Calculated properties

Y₆P₃TeS₂ (C2/m), sheared by +2.25% between the [100] and [010] axes by PET-OMAD-S (machine-learned potential) => energy relative to the unstrained cell 1.856 meV/atom, shear stress 1.190 GPa
Cs₂MgH₄ (I4/mmm), [100] axis strained uniaxially by -1.6% by PBEsol => volume 18.5 Å³ per atom; vs experimental value: unstrained Cs2MgH4 (Pnma): volume = 23.59 Å³/atom (diffraction)
CaEuPdPtGe₆ (Amm2) by PBEsol => mean distance from Ca to its 17 nearest neighbours 3.362 Å
PtAg₃ (Pm3̄m), pressurized to 2 GPa by r2SCAN (remark: without LO-TO splitting) => highest zone-center phonon 183 cm⁻¹
BiO₂ (C2/c), [001] axis strained uniaxially by +3% by r²SCAN+D4 (remark: without LO-TO splitting) => highest zone-center phonon 670 cm⁻¹
Y₂InGa (Amm2) by PET-OMAD-S (machine-learned potential) (remark: without LO-TO splitting) => highest zone-center phonon 188 cm⁻¹
MgLiAgTiSe₄ (I4̄) by SOGGA => formation energy -0.82 eV per atom
HgTe (P3221), +2% biaxial strain in the (11-20) plane, other dimensions held by HSE06 => calculated band gap 1.54 eV; vs experimental value: unstrained HgTe (F-43m): band gap = 0.0 eV (300 K)
LaTi₂InC (P4/mmm), at the lattice parameters of LaTi₂AlC by LDA => magnetic moment 0.02 μB per atom
Sc₃CuGaAl₂Ge₂ (Amm2) by r2SCAN => electron-phonon coupling constant λ 0.389, electrons' mean free path at 300 K 5.859 nm
RuAl7 (P4/mmm) by PBEsol => bulk modulus 112 GPa
Y2RuNiZn (Imm2), +2% biaxial strain in the (001) plane, other dimensions held by rev-vdW-DF2 => density of states within about 0.2 eV of the Fermi level 0.696 states/eV per atom